Compound & Symmetry & System & lab value & Method & Remark & Result \\
\hline
ZnF$_{2}$(110)/NiCl$_{2}$(0001) & - & - & - & r2SCAN+rVV10 with HSE06 band edges & - & VBM of ZnF$_{2}$ relative to NiCl$_{2}$ -2.29 eV; CBM of ZnF$_{2}$ relative to NiCl$_{2}$ -0.369 eV \\
KBr(100)/GaSe(0001) (P6$_{3}$/mmc) stack & - & - & - & r2SCAN+rVV10 & - & W$_{sep}$ 0.202 J/m²; shortest interatomic distance across the interface 3.74 angstrom; interface dipole potential step ΔV -0.199 eV \\
monolayer MoTe2 on VTe2 & - & - & - & r2SCAN+rVV10 & - & work of separation without relaxation 0.330 J/m²; equilibrium interlayer distance d$_{eq}$ 3.60 angstrom; WF of the contact 4.82 eV; vacuum level shift on adding the 2D layer -0.137 eV \\
Ag$_{3}$Sn(001)/BeS(110) stack & - & - & - & r2SCAN+rVV10 & - & shortest interatomic distance across the interface 2.67 angstrom; interface dipole potential step ΔV -0.454 eV \\
Fm-3m Ag(111) on Fm-3m BaF2(111) & - & - & - & r2SCAN+rVV10 & - & shortest interatomic distance across the interface 2.58 angstrom; interface dipole potential step ΔV 0.995 eV \\
C$_{8}$ReW$_{7}$ & P$\bar{6}$m2 & - & - & r²SCAN & - & compression modulus 411 GPa \\
YGa2 & I41/amd & - & YGa2 (P6/mmm): formation enthalpy -0.7058 eV/atom (powder, high-temperature direct synthesis calorimetry) & r²SCAN & - & formation enthalpy -0.76 eV/atom \\
Fm-3m NaBr(100) on 6H SiC(10-10) & - & - & - & r2SCAN+rVV10 & - & shortest interatomic distance across the interface 2.35 angstrom; interface dipole potential step ΔV -0.999 eV \\
Al$_{4}$IrNi$_{8}$PtTi$_{2}$ & Cmm2 & - & - & r²SCAN & - & atomic volume 12.4 Å^3/atom \\
Ni$_{3}$Sn$_{4}$(100)/HfN(100) stack & - & - & - & r2SCAN+rVV10 & - & W$_{sep}$ 2.90 J/m²; shortest interatomic distance across the interface 1.90 angstrom; ΔΦ (Ni$_{3}$Sn$_{4}$ relative to HfN) 2.10 eV \\
bixbyite-type Y$_{2}$O$_{3}$(110) with a Ta(110) overlayer & - & - & - & r2SCAN+rVV10 & this method failed a lab check: a work of adhesion's change between two substrates & W$_{sep}$ 1.80 J/m²; W$_{ad}$ (capped at 2γ_metal) 1.80 J/m²; Young–Dupré contact angle 112 degrees \\
Im-3m W(110) on Fd-3m La2Zr2O7(110) & - & - & - & r2SCAN+rVV10 & - & shortest interatomic distance across the interface 1.89 angstrom; interface dipole potential step ΔV 2.04 eV \\
interface between CrHf and HfSiO$_{4}$ & - & - & - & r2SCAN with HSE06 band edges & a learned potential made the glass; doubtful & E$_{F}$ − E$_{v}$ at the interface 4.85 eV \\
1T'-MoTe$_{2}$(001)/ZnF$_{2}$(100) stack & - & - & - & r2SCAN+rVV10 & - & shortest interatomic distance across the interface 3.03 angstrom; interface dipole potential step ΔV -0.499 eV \\
1L-MoO$_{3}$/1L-HfSeS & - & - & - & r2SCAN+rVV10 & unreliable, as it has next to no gap & E$_{bind}$ 10.1 meV/Å^2; van der Waals gap 2.96 angstrom; potential step due to the interface dipole 0.914 eV \\
NbB$_{2}$/ZnS(110) metal-semiconductor junction & - & - & - & r2SCAN with HSE06 band edges & this method failed a lab check: a barrier's change between two contacts on one III–V crystal; this method failed a lab check: a barrier's change between two nitrides or other such compounds on Si or Ge & E$_{c}$ − E$_{F}$ at the interface 0.820 eV; E$_{F}$ − E$_{v}$ at the interface 2.54 eV \\
PdO2 & Pnnm & - & - & r²SCAN & - & formation enthalpy -0.45 eV/atom \\
P63/mmc PtSn(10-10) on P-6m2 TaN(10-11) & - & - & - & r2SCAN+rVV10 & - & W$_{sep}$ 3.04 J/m²; shortest interatomic distance across the interface 2.62 angstrom; ΔΦ (PtSn relative to TaN) 0.226 eV \\
Sc$_{5}$Si$_{3}$(0001)/ThO$_{2}$(111) stack & - & - & - & r2SCAN+rVV10 & this method failed a lab check: work of separation & W$_{sep}$ 1.45 J/m² \\
LiF(100)/CaMg$_{2}$As$_{2}$(10$\bar{1}$1) stack & - & - & - & r2SCAN+rVV10 & - & W$_{sep}$ 0.384 J/m²; shortest interatomic distance across the interface 2.04 angstrom; interface dipole potential step ΔV -1.06 eV \\
Ca(100)/CaS(100) stack, coincidence cell 2 & - & - & - & r2SCAN+rVV10 & - & shortest interatomic distance across the interface 2.78 angstrom; interface dipole potential step ΔV 0.740 eV \\
AlN(10$\bar{1}$0) contacted by DyH$_{2}$(111) & - & - & - & r2SCAN+rVV10 with HSE06 band edges & this method failed a lab check: a barrier's change between two metals on one substrate; 4f levels left out & E$_{c}$ − E$_{F}$ at the interface 1.73 eV; E$_{F}$ − E$_{v}$ at the interface 3.91 eV \\
BeAl2O4 & Pnma & - & bulk modulus 242 GPa (olivine, single crystal, 300 K, isothermal, K' fixed at 4, natural sample, high-pressure X-ray diffraction) & r²SCAN & - & compression modulus 236 GPa \\
Co$_{2}$MnSi(110)/MgAl$_{2}$O$_{4}$(110) stack & - & - & - & r2SCAN+rVV10 & - & shortest interatomic distance across the interface 1.89 angstrom; interface dipole potential step ΔV 0.935 eV \\
Eu/InP(001) metal-semiconductor junction & - & - & - & r2SCAN with HSE06 band edges & this method failed a lab check: a barrier's change between two contacts on one III–V crystal; this method failed a lab check: a barrier's change between two nitrides or other such compounds on Si or Ge & E$_{c}$ − E$_{F}$ at the interface -0.0511 eV; E$_{F}$ − E$_{v}$ at the interface 1.39 eV \\
amorphous BLaO3 on GaN & - & - & - & dielectric-dependent PBE0 & a learned potential made the glass & theoretical band gap of the dielectric 6.77 eV \\
Ga$_{0.3125}$Al$_{0.6875}$N/AlN interface, strained to Al$_{0.47}$Ga$_{0.53}$N (10$\bar{1}$0) & - & - & - & HSE06 + spin-orbit coupling & - & CBM of AlN relative to Ga0.3125Al0.6875N 0.463 eV; theoretical energy gap of Ga0.3125Al0.6875N 4.62 eV; theoretical energy gap of AlN 5.45 eV \\
La$_{3}$N$_{6}$Ta$_{2}$ & I4/mmm & partner: MgO(001) & - & r²SCAN & - & r²SCAN work of adhesion W$_{ad}$ with MgO(001) 0.54 J/m² \\
NaBr(100)/PbZrO$_{3}$(001) stack & - & - & - & r2SCAN+rVV10 & - & W$_{sep}$ 0.945 J/m²; shortest interatomic distance across the interface 2.51 angstrom; interface dipole potential step ΔV 0.978 eV \\
Ge$_{2}$O$_{7}$Tl$_{2}$ & C2/m & (001) slab & - & r²SCAN & - & surface formation energy 0.71 J/m² \\
Pm-3m TbHg(100) on Fm-3m CdO(100) & - & - & - & r2SCAN+rVV10 with HSE06 band edges & this method failed a lab check: a barrier's change between two metals on one substrate; 4f levels left out & E$_{c}$ − E$_{F}$ at the interface -1.25 eV; E$_{F}$ − E$_{v}$ at the interface 2.13 eV \\
bilayer of SnO & - & - & - & r2SCAN+rVV10 & this method failed a lab check: normal stiffness & interfacial normal stiffness 84.5 GPa/nm \\